DFT results

| formula | space group | system | theory | remark | result | experimental value |
|---|---|---|---|---|---|---|
| tetragonal AcAgOSe | No. 129 | +0.5% (110) biaxial strain | r²SCAN | - | theoretical bandgap 1.46 eV | - |
| tetragonal NaZn₂GaO₄ | No. 121 | - | r²SCAN | without LO-TO splitting | highest-frequency Γ mode without LO–TO splitting 653 cm-1 | - |
| Au3In | Pmmn | +1.5% biaxial strain in the (001) plane | PBEsol | - | mean density of states in a window of roughly ±0.2 eV centred on E_F 0.327 states/eV per atom; average in-plane normal stress (+ tensile, − compressive) 1.700 GPa | - |
| Rb2AuBr | Fm-3m | - | r²SCAN | - | ΔE_f -1.17 eV atom⁻¹ | - |
| rhombohedral K₂ScInCl₆ | No. 148 | - | PBEsol | doubtful | directionally averaged hole effective mass (harmonic mean) 1.013 m_e | - |
| Sc2InAl2N5 | C2/m | - | HSE06 | - | average volume per atom 10.4 Å³ per atom | - |
| rhombohedral Bi₄S₃SeTe₂ | No. 160 | - | LDA | - | average volume per atom 27.5 Å³ per atom | - |
| tetragonal LaMnCoP₂ | No. 119 | - | HSE06 | - | mean density of states in a window of roughly ±0.2 eV centred on E_F 0.467 states/eV per atom; G_VRH 89.14 GPa; VRH Young's modulus 217.0 GPa; stiffness matrix element C11 324.7 GPa; stiffness matrix element C12 69.96 GPa; stiffness matrix element C13 91.17 GPa | - |
| orthorhombic ordered Sc₀.₈In₀.₂N | No. 71 | - | PBEsol | - | average volume per atom 11.5 Å³ per atom | - |
| trigonal RbInGeBr₆ | No. 149 | - | LDA | doubtful | directionally averaged hole effective mass (harmonic mean) 5.385 m_e | - |
| tetragonal TaZnAl | No. 129 | - | rMS-RPBEl | - | theoretical bandgap 0.00 eV | - |
| trigonal Cd₂Cu₄S₃Se₃ | No. 156 | - | PBEsol | without LO-TO splitting | highest-frequency Γ mode without LO–TO splitting 307 cm-1 | - |
| rhombohedral barium titanium oxide | - | +2% (101̄0) biaxial strain | rigid-ion Morse (force field) | doubtful | strain energy E_s 9.555 meV atom⁻¹; average in-plane normal stress (+ tensile, − compressive) 5.791 GPa | - |
| orthorhombic AgScSnS₄ | No. 74 | - | PBEsol | - | ΔE_f -0.93 eV atom⁻¹ | - |
| orthorhombic Pt₅Cd | No. 65 | - | LDA | doubtful: it includes the strain energy of another functional's geometry | ΔE_f -0.12 eV atom⁻¹ | - |
| cubic MnSn₄ | No. 229 | - | r²SCAN | - | average volume per atom 25.9 Å³ per atom | - |
| trigonal Li₂BaCaSb₂ | No. 164 | - | PBEsol | - | stiffness matrix element C33 62.34 GPa; stiffness matrix element C44 30.14 GPa; ν (Hill average) 0.185; v_L (polycrystal) 4.117 km s⁻¹; polycrystalline transverse sound velocity 2.559 km s⁻¹; Debye temperature derived from elastic moduli 279.9 K | - |
| cubic Rb₄H₃Cl | No. 221 | - | HSE06 | - | theoretical bandgap 3.91 eV | - |
| orthorhombic AgInSeTe | No. 24 | - | PBEsol | without LO-TO splitting | highest-frequency Γ mode without LO–TO splitting 190 cm-1 | - |
| orthorhombic Ni₃S | No. 63 | - | MACE-MPA-0 (machine-learned potential) | doubtful: it relaxed to a cell whose proportions differ from the given one's by over 8% | ΔE_f -0.12 eV atom⁻¹ | - |
| trigonal CaSnWO₆ | No. 149 | - | PBEsol | - | theoretical minimum direct energy gap 2.780 eV | - |
| KBiZr2O6 | P4mm | - | HSE06 | - | theoretical bandgap 4.51 eV | - |
| tetragonal Ga₃P₂Sb | No. 115 | - | MN15-L | - | theoretical bandgap 0.78 eV | Ga3P2Sb (alloy, F-43m): band gap = 1.65 eV (film) |
| rhombohedral Mg₂HgZn₂O₅ | No. 160 | at p = 6 GPa | optPBE-vdW | - | average volume per atom 12.7 Å³ per atom | - |